Calculated properties

KAg2BS3 in Imm2
functional: r2SCAN+rVV10
volume per atom: 20.7 Å^3/atom

Fe2Al3Si in Fd-3m
functional: r²SCAN
volume per atom: 12.9 Å^3/atom

NaScP2S6 in Fdd2
functional: r²SCAN
volume per atom: 25.4 Å^3/atom

Cr(OH)3 in P31m
functional: PBE
volume per atom: 8.4 Å^3/atom

Tl3VBr5 in P63/mcm
functional: r2SCAN+U
volume per atom: 30.7 Å^3/atom

K2AgSb in Cmcm
functional: HSEsol
volume per atom: 33.6 Å^3/atom
experiment: K2AgSb (C2221): volume = 33.97 Å³/atom (diffraction)

EuZr2NbN4 in R-3m
functional: r²SCAN
volume per atom: 12.6 Å^3/atom

LiNiCo3O8 in R-3m
functional: r²SCAN
volume per atom: 10.1 Å^3/atom

Si3N4 in R3c
functional: PBE
volume per atom: 10.5 Å^3/atom
experiment: Si3N4 (P63/m): volume = 10.40 Å³/atom (295 K, diffraction)

TlIO4 in I41/a
functional: HSE06
volume per atom: 19.6 Å^3/atom

Bi2PoO2 in I4/mmm
functional: r2SCAN+rVV10
volume per atom: 20.8 Å^3/atom

Pt2B in P41, no spin
functional: r²SCAN
volume per atom: 13.3 Å^3/atom